{"compound": "FeLuNO", "space_group": "P4/mmm, no. 123", "method": "HSEsol", "remark": "without LO-TO splitting", "highest phonon wavenumber at q = 0 (without LO–TO splitting) [1/cm]": 565}
{"compound": "iron monoboride (FeB)", "space_group": "P-6m2, no. 187", "system": "uniaxially strained by +1.5% along [1-100]", "method": "mBEEF", "density of states within about 0.2 eV of the Fermi energy [states/eV per atom]": 0.405, "avg. Fermi velocity vF [10⁵ m/s]": 3.901, "E_strained − E_unstrained [meV per atom]": 2.147, "σ (uniaxial, tension positive) [GPa]": 5.955}
{"compound": "BaNiPb3", "space_group": "I4mm", "system": "on the lattice of BaPdPb3", "method": "DFT (LDA)", "density of states within about 0.2 eV of the Fermi energy [states/eV per atom]": 0.381}
{"compound": "MgPb3SnTe5", "space_group": "R3m, no. 160", "system": "7% unlike-species pairs, R3m ordering", "method": "DFT-PBEsol", "ΔE relative to the R3m ordered structure (29% unlike pairs) [meV per atom]": 3.556}
{"compound": "Rb4SeTe3", "space_group": "Pm, no. 6", "system": "+3% (001) biaxial strain", "method": "DFT-r2SCAN", "remark": "doubtful", "me* [m_0]": 0.78}
{"compound": "AsSbY2", "space_group": "P6_3/mmc, no. 194", "method": "DFT-r2SCAN", "a [Å]": 4.236, "lattice constant c [Å]": 14.18, "mass density [g/cm3]": 5.644, "average nearest-neighbor distance [Å]": 2.979}
{"compound": "Al4Cu3Ir", "space_group": "P4/mmm, no. 123", "method": "DFT (LDA)", "density of states within about 0.2 eV of the Fermi energy [states/eV per atom]": 0.339}
{"compound": "Au2HgMg3", "space_group": "P4/mmm, no. 123", "method": "DFT-PBEsol", "density of states within about 0.2 eV of the Fermi energy [states/eV per atom]": 0.281}
{"compound": "YAgCuGa", "space_group": "F-43m", "method": "PET-OMat-S (machine-learned potential)", "GH [GPa]": 10.67, "Hill Young's modulus EH [GPa]": 30.68, "elastic constant C11 [GPa]": 97.97, "elastic constant C12 [GPa]": 74.46, "elastic constant C44 [GPa]": 10.00, "ν_VRH": 0.438}
{"compound": "TlI-type tin monosulfide", "system": "+2% (010) biaxial strain", "method": "GW (G0W0@r²SCAN)", "calculated band gap Eg [eV]": 1.25, "experiment": "unstrained SnS (herzenbergite, Pnma): band gap = 1.1 eV (indirect)"}
{"compound": "BaCu2O3", "space_group": "Cmmm", "system": "-1% biaxial strain in the (001) plane", "method": "DFT-PBEsol", "density of states within about 0.2 eV of the Fermi energy [states/eV per atom]": 0.298, "E_strained − E_unstrained [meV per atom]": 3.463, "half-trace of the in-plane stress tensor (compression negative) [GPa]": -3.394}
{"compound": "zinc-blende gallium antimonide", "space_group": "F-43m, no. 216", "method": "DFT-r2SCAN", "mass density [g/cm3]": 5.514, "average nearest-neighbor distance [Å]": 2.656, "a [Å]": 6.133, "average Ga-site bond length (4 nearest neighbors) [Å]": 2.656, "experiment": "density = 5.6137 g/cm³ (single crystal, 298 K), a = 6.095 Å (zincblende)"}
{"compound": "TiRu4Al3", "space_group": "Cmmm", "method": "DFT-PBEsol", "remark": "doubtful: it relaxed to a cell whose proportions differ from the given one's by over 8%", "mean atomic volume [A^3/atom]": 13.5}
{"compound": "O8Ti3Zr", "space_group": "Pm, no. 6", "system": "uniaxially strained by -1.2% along [010]", "method": "r²SCAN+rVV10", "calculated band gap Eg [eV]": 3.04}
{"compound": "B2FeW2", "space_group": "P4/mbm, no. 127", "system": "uniaxially strained by +0.5% along [001]", "method": "PBEsol+DMFT", "calculated band gap Eg [eV]": 0.00}
{"compound": "O6Sc3Y", "space_group": "R-3, no. 148", "method": "DFT-HSE06", "remark": "doubtful: two programs disagree under PBEsol", "k (193 nm)": 0.244}
{"compound": "C3H9ClSi", "space_group": "P2_1/m, no. 11", "system": "under 1 GPa", "method": "HSE06+BSE", "binding energy of the lowest zero-momentum exciton [eV]": 1.546, "lowest dipole-allowed exciton energy [eV]": 6.448, "BSE refractive index at 589 nm": 1.719}
{"compound": "uranium diarsenide (UAs2)", "space_group": "Pnma, no. 62", "system": "+3.6% (100) biaxial strain", "method": "SevenNet-0 (machine-learned potential)", "E_strained − E_unstrained [meV per atom]": 17.64, "half-trace of the in-plane stress tensor (compression negative) [GPa]": 3.458}
{"compound": "MgTe2Zn", "space_group": "Pm, no. 6", "method": "GLLB-SC", "calculated min. direct gap [eV]": 2.658}
{"compound": "CdZnTe2", "space_group": "P-4m2", "system": "+1% uniaxial strain along [110]", "method": "HSEsol", "calculated band gap Eg [eV]": 1.56}
{"compound": "V5Ru2Fe", "space_group": "I4/mmm", "system": "+2% uniaxial strain along [001], other dimensions held", "method": "mBEEF", "density of states within about 0.2 eV of the Fermi energy [states/eV per atom]": 0.736}
{"compound": "AuIn", "space_group": "P2_1/m, no. 11", "method": "DFT-r2SCAN", "density of states within about 0.2 eV of the Fermi energy [states/eV per atom]": 0.296}
{"compound": "ferroelectric lithium tantalate", "system": "uniaxially strained by +2% along [1-100]", "method": "DFT-r2SCAN", "mean atomic volume [A^3/atom]": 10.7, "experiment": "unstrained LiTaO3 (R3c): volume = 10.56 Å³/atom (diffraction)"}
{"compound": "FeGeHfRu", "space_group": "F-43m, no. 216", "system": "lattice fixed to that of TiRuFeGe", "method": "DFT-PBEsol", "largest on-site spin moment [Bohr magnetons]": 0.000}
{"compound": "SmAsSe", "space_group": "P4/nmm", "method": "DFT-PBEsol", "total magnetic moment per atom [μB/atom]": 1.70}
{"compound": "Sr2HgSn", "space_group": "Pm-3m", "method": "PET-OMAD-S (machine-learned potential)", "GH [GPa]": 19.83, "Hill Young's modulus EH [GPa]": 49.25, "maximum phonon frequency at Γ (simulation cell) [1/cm]": 129.3, "configurational energy (Fm-3m ordering taken as zero) [meV per atom]": 48.36, "ν_VRH": 0.242, "polycrystalline longitudinal elastic wave velocity vl [km s⁻¹]": 2.966}
{"compound": "CuFe3O", "space_group": "Pm-3m, no. 221", "method": "BEEF-vdW", "elastic constant C44 [GPa]": 52.26, "largest on-site spin moment [Bohr magnetons]": 2.389, "ν_VRH": 0.308, "polycrystalline longitudinal elastic wave velocity vl [km s⁻¹]": 5.809, "transverse sound velocity vt of the polycrystalline aggregate [km s⁻¹]": 3.057, "ΘD (elastic) [K]": 452.6}
{"compound": "Ag3FrS2", "space_group": "P-3m1, no. 164", "method": "DFT-r2SCAN", "bulk elastic modulus [GPa]": 13}
{"compound": "GaNaTe2", "space_group": "P-4m2, no. 115", "system": "+0.5% (001) biaxial strain", "method": "AM05", "calculated min. direct gap [eV]": 0.430}
{"compound": "H2KO3PS", "space_group": "Cm, no. 8", "system": "+2% (001) biaxial strain", "method": "DFT-PBEsol", "static dielectric constant ε0": 7.1}
{"compound": "Al3AuGe2In3", "space_group": "P-62m, no. 189", "system": "+2.4% (10-10) biaxial strain", "method": "DFT-PBEsol", "density of states within about 0.2 eV of the Fermi energy [states/eV per atom]": 0.397, "half-trace of the in-plane stress tensor (compression negative) [GPa]": 2.563}
{"compound": "Br4Li2Mg", "space_group": "Cmmm, no. 65", "system": "uniaxially strained by +0.8% along [010]", "method": "DFT-r2SCAN", "E_strained − E_unstrained [meV per atom]": 0.123, "σ (uniaxial, tension positive) [GPa]": 0.224}